Simulation summary

With GGA-PBE, we obtain for CuBiO2 (R-3m) (using the NaBiO2 cell parameters) a Fermi velocity averaged over the Fermi surface of 2.199 10⁵ m/s. With GGA-PBE, we obtain for HfSi2O6 (C2) a formation energy per atom of -2.99 eV atom⁻¹. With PET-OMat-S+D3(BJ) (machine-learned potential), we obtain for rock-salt magnesium selenide (+1.5% axial strain in the [110] direction) an atomic volume of 20.1 Å3/atom. Calculations on anatase-type zirconium(IV) oxide (I4_1/amd) with rigid-ion Morse (force field) yield a ΔE (vs. C2/m phase) of -102.1 meV/atom. With revTPSS, we obtain for ordered Mg0.625Hg0.375 (P6_3/mcm) (under +3% shear between [1-100] and [11-20]) (remark: doubtful) a N(E) within ~0.4 eV of EF of 0.314 states/eV per atom. Calculations on CoAuAs2S2 (P2_1) (biaxially strained by -1.5% in the (010) plane) with PET-OMat-S (machine-learned potential) yield an atomic volume of 16.9 Å3/atom. With HSE, we obtain for cubic lead hafnium oxide a computed smallest valence-to-conduction band gap at the same k-point of 3.544 eV. In the lab, PbHfO3 (perovskite, Pbam) shows a band gap of 3.4 eV (optical measurement). Calculations on InGa3N3Sb (P3m1) (+1% biaxial strain in the (0001) plane) with rev-vdW-DF2 yield a N(E) within ~0.2 eV of EF of 0.151 states/eV per atom, a strain energy Es of 2.642 meV/atom and an average in-plane stress (tensile positive) of 2.755 GPa. With r²SCAN, we obtain for Pb2CdS2Se (P3m1) a computed energy gap of 0.88 eV. Calculations on a free-standing 2D crystal of germanium(II) selenide (+1% in-plane biaxial strain) with PW91 yield a computed energy gap of 1.35 eV. With PBE+U, we obtain for Mg4MnO5 (R-3m) a net spin moment of 0.50 μ_B/atom. Calculations on ScInAl2N4 (P3m1) with PET-MAD-S 1.6 (machine-learned potential) yield an atomic volume of 12.6 Å3/atom. Calculations on Pt2Au (P-3m1) (using the Pt2Pd cell parameters) with GGA-PBE (remark: without LO-TO splitting) yield a maximum zone-center phonon frequency (no LO-TO splitting) of 173 cm⁻¹. Calculations on Ga2AlPAs2 (Cm) (biaxially strained by +2% in the (001) plane) with GFN1-xTB (tight binding) yield a strain energy Es of 5.704 meV/atom and an average in-plane stress (tensile positive) of 1.978 GPa. With GGA-PBEsol, we obtain for NbSn2 (Fddd) (-2.4% uniaxial strain along [001]) a unit-cell parameter a of 5.661 Å, a unit-cell parameter b of 9.878 Å, a c lattice constant of 18.60 Å, a crystal density of 8.438 g/cm³, a mean NN distance of 2.856 Å and a minimum first-shell distance around Nb of 2.813 Å. Experimentally, NbSn2 (Fddd) has a = 5.626, b = 9.874, c = 19.116 Å (diffraction, on the paper's own axes). Experimentally, unstrained NbSn2 (Fddd) has a density of 8.08 g/cm³. With MACE-MPA-0 (machine-learned potential), we obtain for MgZn2O3 (Cc) an atomic volume of 12.3 Å3/atom. With GGA-PBE, we obtain for CoAgCu2 (P6/mmm) a unit-cell parameter a of 5.192 Å, a c lattice constant of 8.380 Å, a crystal density of 7.484 g/cm³ and a mean NN distance of 2.521 Å. Calculations on dipotassium tetrabromopalladate (P4/mmm) with GGA-PBEsol yield an atomic volume of 33.1 Å3/atom. Experiment gives it a volume of 33.79 Å³/atom (diffraction). With PET-MAD-S 1.6 (machine-learned potential), we obtain for YScIn2N4 (Cm) (-1% biaxial strain in the (100) plane) a strain energy Es of 3.213 meV/atom and an average in-plane stress (tensile positive) of -4.093 GPa. Calculations on ordered AlSe0.5S0.5 (P-6m2) (using the Ga2SeS cell parameters) with PBE+D3(BJ) yield an elastic tensor component C33 of 46.34 GPa, an elastic tensor component C44 of 11.73 GPa and a polycrystalline Poisson's ratio ν (Hill average) of 0.248. Calculations on Cs2PbSnI6 (Pmc2_1) (biaxially strained by -0.75% in the (001) plane) with LDA yield a unit-cell parameter a of 4.619 Å, a unit-cell parameter b of 17.11 Å, a c lattice constant of 10.26 Å, a crystal density of 5.545 g/cm³, a mean NN distance of 3.225 Å and a minimum first-shell distance around Pb of 3.048 Å. Calculations on NiAs-type NiBi (P63/mmc) with r²SCAN yield a N(E) within ~0.2 eV of EF of 0.626 states/eV per atom and a Fermi velocity averaged over the Fermi surface of 6.073 10⁵ m/s. Calculations on fcc nickel with LDA yield a Debye temperature derived from elastic moduli of 526.5 K. As measured, it has a Debye temperature of 440 K (calorimetric, fit at T near theta/2). Calculations on Al2GeSiO7 (Cm) with GW (G0W0 from PBE) yield a computed smallest valence-to-conduction band gap at the same k-point of 6.218 eV. With GW (G0W0 from PBE), we obtain for low quartz (silicon(IV) oxide) (at 20 GPa) a computed smallest valence-to-conduction band gap at the same k-point of 9.646 eV. In the lab, SiO2 (P42/mnm) at ambient pressure shows an optical gap of 8.75 eV (single crystal, 290 K, optical absorption threshold). With r²SCAN, we obtain for BaAl2TiO6 (R32) a computed smallest valence-to-conduction band gap at the same k-point of 1.846 eV. With PBE+D3(BJ), we obtain for ordered Mg0.75Zn0.25O (Cmmm) a formation energy per atom of -2.55 eV atom⁻¹. With GGA-PBEsol, we obtain for TiNi2Ag (Fm-3m) a crystal density of 8.702 g/cm³, a mean NN distance of 2.568 Å, a unit-cell parameter a of 5.930 Å and a mean bond length between the Ag site and its 8 nearest neighbours of 2.568 Å. Calculations on K2Li3GaO4 (P21/c) (+0.8% biaxial strain in the (001) plane) with HSE06@PBE yield a computed smallest valence-to-conduction band gap at the same k-point of 5.031 eV. With GGA-PBE, we obtain for boron subphosphide (R-3m) (+1% axial strain in the [0001] direction) an atomic volume of 8.8 Å3/atom. With GGA-PBE, we obtain for SnSb2S2Te2 (I-4m2) a formation energy per atom of -0.05 eV atom⁻¹. With GGA-PBE, we obtain for CdHgAsI (R3m) (biaxially strained by -3% in the (0001) plane) an atomic volume of 35.9 Å3/atom.